Calculated properties

| formula | space group | system | theory | remark | result | lab value |
|---|---|---|---|---|---|---|
| In<sub>4</sub>P<sub>3</sub>Sb | Amm2 | - | DFT-r2SCAN | - | bulk modulus 60 GPa | - |
| GaAl<sub>3</sub>O<sub>6</sub> | R3 | on the lattice of ScAl3O6 | DFT-PBEsol | without LO-TO splitting | highest optical phonon frequency at Γ 674 cm^-1 | - |
| MgZnSn<sub>2</sub>O<sub>6</sub> | R3 | -1.2% biaxial strain in the (0001) plane | rigid-ion Morse (force field) | - | E<sub>strain</sub> 3.592 meV/atom; ⟨σ<sub>∥</sub>⟩ (tension positive) -4.288 GPa | - |
| wurtzite AlSb | - | -0.75% uniaxial strain along [0001] | revPBE+D3(BJ) | - | calculated smallest valence-to-conduction band gap at the same k-point 1.080 eV | unstrained AlSb (F-43m): smallest direct gap = 2.21 eV (298 K) |
| B2 ZrRu | Pm-3m | - | PET-OMAD-S (machine-learned potential) | - | polycrystalline P-wave velocity 5.500 km/s; transverse elastic wave velocity in the polycrystal 2.854 km/s; Debye temperature (elastic) 371.0 K | - |
| ZrTiN<sub>2</sub> | P4/mmm | - | DFT-r2SCAN | - | DOS within ~0.2 eV of E<sub>F</sub> 0.420 states/eV per atom; ΔE (vs. P3m1 phase) 26.58 meV/atom | - |
| IrRh<sub>2</sub> | P-3m1 | -2.4% biaxial strain in the (0001) plane | DFT-r2SCAN | - | DOS within ~0.2 eV of E<sub>F</sub> 1.114 states/eV per atom | - |
| MgMnTe<sub>2</sub> | Cm | - | DFT-PBEsol | - | maximum local spin moment 4.129 μ_B | - |
| Fe<sub>2</sub>S<sub>3</sub> | R-3c | -1.5% uniaxial strain along [0001] | DFT-r2SCAN | doubtful | DOS within ~0.2 eV of E<sub>F</sub> 0.211 states/eV per atom | - |
| HfZrN<sub>2</sub> | P-6m2 | - | PET-OMat-S (machine-learned potential) | - | E<sub>f</sub> -1.77 eV per atom | - |
| Hf<sub>3</sub>W<sub>3</sub>C<sub>5</sub> | Cm | - | DFT-PBEsol | - | volume per atom 12.0 A^3/atom | - |
| MoFe<sub>2</sub>B<sub>4</sub> | Immm | +1.5% uniaxial strain along [001], other dimensions held | MACE-MPA-0 (machine-learned potential) | - | E<sub>strain</sub> 3.104 meV/atom; σ (uniaxial, tension positive) 7.760 GPa | - |
| WMoS<sub>4</sub> | Pmma | at 3 GPa | optB88-vdW | - | hole conductivity effective mass (directional harmonic mean) 0.595 m_e | - |
| Ba<sub>3</sub>Zr<sub>2</sub>HfO<sub>9</sub> | P4/mmm | - | DFT-PBEsol | - | volume per atom 14.5 A^3/atom | - |
| WS<sub>2</sub> | P6<sub>3</sub>/mmc | +1.6% biaxial strain in the (0001) plane | PBEsol0 | - | calculated E<sub>gap</sub> 2.03 eV | WS2 (layered van der Waals crystal, P63/mmc): band gap = 1.4 eV (300 K, ionic liquid-gated ambipolar transistor transfer curves) |
| face-centered cubic Pd | - | - | GFN1-xTB (tight binding) | - | elastic modulus C<sub>11</sub> 148.7 GPa; elastic modulus C<sub>12</sub> 150.2 GPa; elastic modulus C<sub>44</sub> 17.32 GPa | C11 = 226.1 GPa (single crystal, 300 K), C12 = 175.2 GPa (280 K), C44 = 71.6 GPa (single crystal, 298 K) |
| As2ScSbSe2Te4 | - | sheet | DFT-PBE | doubtful | IP 5.46 eV | - |
| Hg<sub>4</sub>GeS<sub>6</sub> | Cc | +1.5% biaxial strain in the (001) plane | DFT-PBE | - | E<sub>strain</sub> 1.811 meV/atom; ⟨σ<sub>∥</sub>⟩ (tension positive) 0.825 GPa | - |
| GeSc<sub>2</sub>Te<sub>4</sub> | R3m | - | r2SCAN+rVV10 | - | density 5.429 g/cm³; average nearest-neighbor distance 2.847 Å; cell parameter a 4.089 Å; lattice parameter c 42.65 Å; average distance from the Sc site to its 6 nearest neighbors 2.932 Å | - |
| InAlS<sub>3</sub> | R3c | +4.5% shear strain between [11-20] and [0001] | DFT-PBE | - | average nearest-neighbor distance 2.436 Å; shortest S–neighbor distance in the first coordination shell 2.385 Å; first-shell S bond distance (max.) 2.769 Å | - |
| CuGaTe<sub>2</sub> | R3m | - | DFT-PBE | - | volume per atom 29.4 A^3/atom | - |
| Co<sub>3</sub>Ni | P-6m2 | - | DFT-r2SCAN | - | calculated E<sub>gap</sub> 0.00 eV | - |
| WC-type NbN | - | -3% biaxial strain in the (0001) plane | DFT-r2SCAN | - | volume per atom 10.3 A^3/atom | unstrained NbN (P-6m2): volume = 10.44 Å³/atom (diffraction) |
| thenardite (Na2SO4) | Fddd | - | HSE06@PBE | - | calculated smallest valence-to-conduction band gap at the same k-point 7.190 eV | - |
| monoclinic MgWO<sub>4</sub> | - | -2% biaxial strain in the (010) plane | DFT-PBEsol | - | volume per atom 10.7 A^3/atom | unstrained MgWO4 (P2/c): volume = 11.00 Å³/atom (diffraction) |
| Sc<sub>2</sub>GaN<sub>3</sub> | I4/mmm | -2.4% uniaxial strain along [001] | DFT-PBEsol | - | volume per atom 10.6 A^3/atom | - |
| Cd<sub>2</sub>STe | P3m1 | +1.5% biaxial strain in the (0001) plane, other dimensions held | Stillinger-Weber (force field) | without LO-TO splitting | highest optical phonon frequency at Γ 338 cm^-1 | - |
| HgCdSe<sub>2</sub> | P3m1 | at 2 GPa | DFT-PBE | - | calculated E<sub>gap</sub> 0.00 eV | - |
| LaLuO<sub>3</sub> | P3m1 | - | DFT-PBE | doubtful | electron effective mass m* 1.22 m_e | - |
| Sn<sub>2</sub>GeSiO<sub>8</sub> | Pmmm | +2% biaxial strain in the (100) plane | DFT-r2SCAN | - | cell parameter a 2.962 Å; cell parameter along the b axis 6.579 Å; lattice parameter c 6.603 Å; density 6.015 g/cm³; average nearest-neighbor distance 1.933 Å; shortest Si–neighbor distance in the first coordination shell 1.867 Å | - |
| InAl<sub>3</sub>N<sub>4</sub> | P3m1 | - | DFT-r2SCAN | - | calculated E<sub>gap</sub> 1.73 eV | - |
| MgZnO<sub>2</sub> | P3m1 | - | DFT-PBE | - | minimum optical phonon frequency ω<sub>min</sub> at the Γ point (imaginary modes negative) 129.8 cm^-1; average high-frequency dielectric constant 3.764 | - |